- tetragonal Ag3AsS4 (I-42m): DFT (PBEsol) V/N 22 Å³ per atom [observed: Ag3AsS4 (Pmn21): volume = 22.33 Å³/atom (diffraction)]
- orthorhombic Au3GaLa4 (Pmm2): r²SCAN+SOC V/N 28 Å³ per atom
- alpha-Ga2O3 (R-3c): DFT (PBEsol) V/N 10 Å³ per atom [observed: Ga2O3 (C2/m): volume = 10.44 Å³/atom (273 K, diffraction)]
- Ti4N5 (C2/m): r2SCAN meta-GGA V/N 10 Å³ per atom